Computed values

r²SCAN run on SrMo2Si2C in P4/mmm (remark: without LO-TO splitting) finished: highest-frequency Γ mode without LO–TO splitting = 541 cm⁻¹
GGA-PBEsol run on LaAuSeTe in #166 (remark: without LO-TO splitting) finished: highest-frequency Γ mode without LO–TO splitting = 173 cm⁻¹
r²SCAN run on Ag3Y6Al2In in #71 (remark: without LO-TO splitting) finished: highest-frequency Γ mode without LO–TO splitting = 241 cm⁻¹
PET-OMat-S (machine-learned potential) run on Zn6SSe5 in #156 (remark: without LO-TO splitting) finished: highest-frequency Γ mode without LO–TO splitting = 303 cm⁻¹
PET-OMAD-S (machine-learned potential) run on SrScRu2Ge2 in #99 (remark: without LO-TO splitting) finished: highest-frequency Γ mode without LO–TO splitting = 265 cm⁻¹
GGA-PBEsol run on Au4Ag3 in #139 (remark: without LO-TO splitting) finished: highest-frequency Γ mode without LO–TO splitting = 168 cm⁻¹
GGA-PBEsol run on Zn5S2SeTe2 in #12 (remark: without LO-TO splitting) finished: highest-frequency Γ mode without LO–TO splitting = 249 cm⁻¹
r²SCAN run on RbLaPbF6 in #143, on the lattice of CsLaPbF6 (remark: without LO-TO splitting) finished: highest-frequency Γ mode without LO–TO splitting = 373 cm⁻¹
GGA-PBEsol run on Ca2Pb3O8 in #12, at 10 GPa (remark: without LO-TO splitting) finished: highest-frequency Γ mode without LO–TO splitting = 590 cm⁻¹
r²SCAN run on In4PSb3 in #156 (remark: without LO-TO splitting) finished: highest-frequency Γ mode without LO–TO splitting = 297 cm⁻¹
r²SCAN run on geikielite (MgTiO3) in R-3, +2% biaxial strain in the (11-20) plane (remark: without LO-TO splitting) finished: highest-frequency Γ mode without LO–TO splitting = 705 cm⁻¹; vs measured: unstrained MgTiO3 (R-3): highest zone-centre phonon = 714 cm⁻¹ (powder, 293 K, Raman spectroscopy)
MACE-MPA-0 (machine-learned potential) run on RbBaSrO6I in #146 (remark: without LO-TO splitting) finished: highest-frequency Γ mode without LO–TO splitting = 634 cm⁻¹
GGA-PBEsol run on SrBeSbH in #156, +3% uniaxial strain along [0001], other dimensions held (remark: without LO-TO splitting) finished: highest-frequency Γ mode without LO–TO splitting = 1435 cm⁻¹
GGA-PBEsol run on FrKBr2 in R-3m, on the lattice of FrKI2 (remark: without LO-TO splitting) finished: highest-frequency Γ mode without LO–TO splitting = 81 cm⁻¹
GGA-PBEsol run on Ta2NbGa2 in #127 (remark: without LO-TO splitting) finished: highest-frequency Γ mode without LO–TO splitting = 308 cm⁻¹
r2SCAN+rVV10 run on KSnBrI2 in #11 (remark: without LO-TO splitting) finished: highest-frequency Γ mode without LO–TO splitting = 200 cm⁻¹
r2SCAN+D3(BJ) run on K4SeSO6 in #156, -3% biaxial strain in the (0001) plane, other dimensions held (remark: without LO-TO splitting) finished: highest-frequency Γ mode without LO–TO splitting = 991 cm⁻¹
GGA-PBEsol run on Ba2Cu2CoO2S2 in #139, at 6 GPa (remark: without LO-TO splitting) finished: highest-frequency Γ mode without LO–TO splitting = 559 cm⁻¹
r²SCAN run on TlAuI2 in #12, -0.5% uniaxial strain along [001] (remark: without LO-TO splitting) finished: highest-frequency Γ mode without LO–TO splitting = 198 cm⁻¹
r²SCAN run on AlB2-type VB2 (remark: without LO-TO splitting) finished: highest-frequency Γ mode without LO–TO splitting = 931 cm⁻¹
AM05 run on Mg2CuAlSe4 in #121 (remark: without LO-TO splitting) finished: highest-frequency Γ mode without LO–TO splitting = 341 cm⁻¹
MACE-MPA-0 (machine-learned potential) run on Hf4Ta4SiGe3 in #38 (remark: without LO-TO splitting) finished: highest-frequency Γ mode without LO–TO splitting = 331 cm⁻¹
r²SCAN run on ScAl3N4 in P3m1 (remark: without LO-TO splitting) finished: highest-frequency Γ mode without LO–TO splitting = 825 cm⁻¹
GGA-PBEsol run on Au2In3 in #164 (remark: without LO-TO splitting) finished: highest-frequency Γ mode without LO–TO splitting = 136 cm⁻¹
HSE run on YIn2Ga2 in I4/mmm (remark: without LO-TO splitting) finished: highest-frequency Γ mode without LO–TO splitting = 188 cm⁻¹
GGA-PBEsol run on TiO in P-62m, +1.5% biaxial strain in the (0001) plane (remark: without LO-TO splitting) finished: highest-frequency Γ mode without LO–TO splitting = 562 cm⁻¹
vdW-DF3-opt1 run on YNbO4 in F-43m (remark: without LO-TO splitting) finished: highest-frequency Γ mode without LO–TO splitting = 947 cm⁻¹; vs measured: YNbO4 (M fergusonite (monoclinic), C2/c): highest zone-centre phonon = 832 cm⁻¹ (Raman-active modes only, Raman spectroscopy)
r²SCAN run on In4NPAs2 in #160, +2% uniaxial strain along [1-100], other dimensions held (remark: without LO-TO splitting) finished: highest-frequency Γ mode without LO–TO splitting = 498 cm⁻¹
GGA-PBEsol run on Ti5Fe in #123 (remark: without LO-TO splitting) finished: highest-frequency Γ mode without LO–TO splitting = 312 cm⁻¹
GGA-PBEsol run on GaAl2B2N5 in #44 (remark: without LO-TO splitting) finished: highest-frequency Γ mode without LO–TO splitting = 985 cm⁻¹
GGA-PBEsol run on Cu3Sn in #194, +2.25% shear strain between [1-100] and [11-20] (remark: without LO-TO splitting) finished: highest-frequency Γ mode without LO–TO splitting = 229 cm⁻¹
PET-MAD-S 1.6+D3(BJ) (machine-learned potential) run on Cu2CdSiSSe3 in #8, -1.6% uniaxial strain along [100] (remark: without LO-TO splitting) finished: highest-frequency Γ mode without LO–TO splitting = 459 cm⁻¹